Simulation summary

* La2Se3 (#166): PBE+D3(BJ) Voigt–Reuss–Hill shear modulus 11.47 GPa, VRH-averaged elastic modulus E 30.55 GPa, elastic tensor component C11 69.55 GPa, elastic tensor component C12 25.23 GPa, elastic tensor component C13 18.06 GPa
* BaZrSn2O7 (Imma), on the lattice of BaZrGe2O7: PBEsol average nearest-neighbor distance 2.027 Å, average of the 6 shortest interatomic distances from the Sn site 1.998 Å
* NiCo2Si6 (#71): PBEsol average DOS within approximately ±0.2 eV of the Fermi level 0.212 states/eV per atom
* CuSn5O6 (Cm), at 10 GPa: r2SCAN+rVV10 average DOS within approximately ±0.4 eV of the Fermi level 0.259 states/eV per atom
* ZrSiTe (P4/nmm), -3% uniaxial strain along [110], other dimensions held: PBE+D3(BJ) calculated E_gap 0.00 eV
* ordered Ta0.5Nb0.5P (#156): PBE V/N 19.6 Å³ per atom
* ordered SnSe1.25Te0.75 (#8): optB88-vdW calculated E_gap 0.00 eV
* ScNi2 (Fd-3m): PBE V/N 13.8 Å³ per atom; vs experiment: volume 13.72 Å³/atom (diffraction)